| crystal | symmetry | system | method | remark | result | observed |
|---|---|---|---|---|---|---|
| Ge₇C | No. 215 | - | PET-OMAD-S (machine-learned potential) | - | Hill shear modulus 43.21 GPa; modulus of elasticity (Hill average) 110.2 GPa; highest Γ-point phonon frequency of the simulation cell 509.2 cm⁻¹; enthalpy of mixing ΔH_mix with respect to pure Fd3̄m carbon and Fd3̄m germanium 263.8 meV atom⁻¹; Poisson's ratio (Voigt–Reuss–Hill average) 0.275; Vickers hardness predicted by an empirical model 6.525 GPa | - |
| face-centered cubic platinum | - | (001) surface, 7.9 Å thin film | PBE+SOC | - | calculated electronic band gap 0.00 eV | bulk Pt (Fm-3m): band gap = 0 eV (a metal, no gap) |
| BeGeAs₂ | No. 160 | (112̄0) surface, 7.6 Å thin film | revPBE | - | ionization energy 4.75 eV | - |
| Mo3CrN4 | P-3m1 | - | PBE | doubtful | lowest ω_opt(Γ) (< 0 if imaginary) 126.6 cm⁻¹ | - |
| AuInTe2 | P3m1 | - | PET-OMat-S (machine-learned potential) | - | enthalpy of formation -0.22 eV per atom | - |
| anatase TiO2 | I41/amd | - | PBEsol | - | a 3.765 Å; lattice constant c 9.549 Å; density 3.918 g/cm^3; mean nearest-neighbor separation 1.926 Å; shortest interatomic distance d_min 1.926 Å | a = 3.793, c = 9.512 Å (anatase), density = 3.84 g/cm³ (anatase, theoretical density) |
| Pt₆SeS₅Te₆ | No. 157 | - | r2SCAN | - | mean density of states in a window of roughly ±0.4 eV centred on EF 0.359 states/eV per atom | - |
| WGeSi | - | (110)-oriented film, around 14 angstroms thick, outermost germanium swapped out for tin | PBE | - | work function φ 4.44 eV | - |
| LaYAl₂O₆ | No. 155 | - | revPBE | - | volume 11.0 Å³/atom | - |
| PtNiGe₂ | No. 26 | (010) surface, 11.9 Å thin film | PBEsol | - | work function φ 4.77 eV | - |
| Sc2GaAlO6 | R3 | Hf substituting for Sc (site 1 of 2), 1 in 8 | PBEsol | doubtful: the moment doesn't fit the electron count, so bands are partly filled on this k-mesh | net spin magnetization integrated over the cell 0.557 μ_B; max. atomic spin moment ms 0.059 μ_B | - |
| CdAlInO₄ | No. 74 | - | PBE | - | density 6.005 g/cm^3; mean nearest-neighbor separation 2.026 Å; a 6.095 Å; b lattice parameter 6.434 Å; lattice constant c 8.976 Å; mean bond length at the In site for 6-fold coordination 2.190 Å | - |
| sodium bismuth sulfide (NaBiS₂) | No. 166 | - | PBEsol | - | a 4.013 Å; lattice constant c 20.16 Å | - |
| Mg5ZnO6 | P2/m | N substituting for O (site 3 of 4), 8.33% N | rSCAN | - | net spin magnetization integrated over the cell 1 μ_B; max. atomic spin moment ms 0.440 μ_B | - |
| Cs2HgS2 | Pbam | - | PET-MAD-S 1.6 (machine-learned potential) | - | enthalpy of formation -1.06 eV per atom | - |
| CsCl-type CaTl | - | neutral interstitial H (Hᵢ), 32-atom simulation cell, Tl-rich chemical potentials | r2SCAN | - | defect formation enthalpy ΔHf 0.30 eV | - |
| BaSrTiSnO₆ | No. 82 | - | rigid-ion Morse (force field) | doubtful | K0 160 GPa | - |
| indium(III) arsenide (InAs) | - | (110)-oriented film, around 9 angstroms thick, outermost arsenic swapped out for nitrogen | PBE+D3(BJ) | - | electron affinity (EA) 4.67 eV | - |
| hcp metallic lithium | - | (0001) surface, 5.1 Å thin film | RPBE | - | work function φ 2.83 eV | Li (Im-3m): work function = 2.93 eV |
| rutile stannic oxide | No. 136 | (001) surface, 4.8 Å thin film | PBEsol | - | electron affinity (EA) 5.76 eV | SnO2 (P42/mnm): electron affinity = 4.8 eV |
| Pb5S4Se | Immm | - | PBE | without LO-TO splitting | maximum zone-center phonon frequency (no LO-TO splitting) 217 cm⁻¹ | - |
| MgZnTe₂ | No. 156 | (112̄0) surface, 8.8 Å thin film | PBE+D3(BJ) | doubtful: it includes the strain energy of another functional's geometry | surface energy γ 0.41 J/m² | - |
| orthorhombic-I hafnium dioxide | - | - | PBEsol | - | volume 11.3 Å³/atom | volume = 11.04 Å³/atom (diffraction) |
| Cd₂I₃Cl | No. 166 | - | r2SCAN+D3(BJ) | - | calculated minimum direct band gap 2.378 eV | - |
| GaAl₃N₃P | No. 156 | - | PBE | - | c33 264.7 GPa; c44 70.57 GPa; Poisson's ratio (Voigt–Reuss–Hill average) 0.268; Vickers hardness predicted by an empirical model 11.93 GPa; longitudinal wave speed cL in a polycrystal 8.293 km/s; polycrystalline transverse sound velocity 4.672 km/s | - |
| Zr4CAs4 | I4/mmm | - | PBE | doubtful: it includes the strain energy of another functional's geometry | enthalpy of formation -0.40 eV per atom | - |
| manganese(II) selenide (MnSe) | No. 166 | neutral Mn-on-Se antisite defect (Mn(Se)), supercell of 28 atoms | PBE+U | - | net spin magnetization integrated over the cell 3 μ_B; max. atomic spin moment ms 4.523 μ_B | - |
| AgCuIn4 | I422 | - | PET-OMat-S (machine-learned potential) | - | c11 64.15 GPa; c12 41.66 GPa; c13 49.27 GPa; c33 68.56 GPa; c44 -3.81 GPa | - |
| Al4PAs2Sb | P3m1 | - | r2SCAN | - | calculated minimum direct band gap 0.929 eV | - |
| AuCuAl₄ | No. 67 | - | LDA | doubtful | mean density of states in a window of roughly ±0.4 eV centred on EF 0.329 states/eV per atom | - |
| GeSb₂Se₂Te₂ | No. 160 | 2D sheet, 2 layers thick | HSEsol | - | calculated minimum direct band gap 0.293 eV | - |
| germanium (Ge) | No. 206 | (110) surface, H-terminated 7.3 Å slab | LDA | - | electron affinity (EA) 4.00 eV | - |